First-principles data

Compound; Space group; Case; measured; Functional; Remark; Result
SrCdF4; R-3m; (11-20) surface, 7.9 Å film; -; DFT (LDA); -; electron affinity 2.7 eV
Ga2SeS; P3m1; sheet, 3 layers; -; HSE06@PBE; doubtful; ionisation energy 5.6 eV
Ta3CN2; Amm2; (010) slab, 9.1 Å thick layer; -; SevenNet-l3i5 (machine-learned potential); -; γ_surf 2.5 J/m²
Cs-K compound CsK4; C2/m; (010) slab, 11.0 Å thick layer; -; DFT-r2SCAN; doubtful; density of states at the Fermi level 1.027 states/eV per atom
Pb2SSe; P4/mmm; -; PbS0.5Se0.5 (alloy, Fm-3m): band gap 0.33 eV (300 K); HSEsol; -; calculated E_g 0.7 eV
Cu2Na2TeO6; C2/m; substitutional vanadium impurity at the Te site, 1 out of 4; -; DFT-r2SCAN; -; "total magnetization of the cell 1 μB; max. atomic spin moment m_s 0.646 μB"
Sb4SSe2Te3; -; substitutional Bi impurity at the Se site (6-fold site) in a sheet, 1 out of 4; -; DFT-r2SCAN; -; "cell length a 4.165 Å; lattice parameter b 7.319 Å; geometric thickness (center to center of the outermost atoms) 7.608 Å; ⟨d⟩ from the doped site to its 6 NNs 3.161 Å; ΔA_atom/A_atom 1.879 %"
In3P2As; I4/mmm; Pb substituting for In (next to 4 As and 2 P), 6.67% Pb; -; DFT-PBEsol; -; near-Fermi-level density of states (DOS, window half-width ≈ 0.4 eV) 0.476 states/eV per atom